Computed values

[r²SCAN+D4] hexagonal Laves phase YOs₂: Os spin moment = 0.00 Bohr magnetons
[MS2] C14 LaOs₂: Os spin moment = 0.00 Bohr magnetons
[DFT-LDA] rhombohedral LiCa₃OsO₆ in R3̄c, rhombohedral: Os spin moment = 1.04 Bohr magnetons; vs measured: ordered moment 2.2 μB (for Os, neutron powder diffraction)
[r²SCAN+D3] cubic RbOs₂O₆ in Fd3̄m, cubic: Os spin moment = 0.65 Bohr magnetons
[optB86b-vdW] ScOs2 in P63/mmc: Os spin moment = 0.00 Bohr magnetons
[B3LYP] NaOsO3 in Pnma: Os spin moment = 1.21 Bohr magnetons; vs measured: ordered moment 1 μB (perovskite, for Os)
[AM05] beta-pyrochlore KOs₂O₆: Os spin moment = 0.00 Bohr magnetons
[B3LYP] tetragonal OsO₂ in P4₂/mnm, tetragonal: Os spin moment = 0.86 Bohr magnetons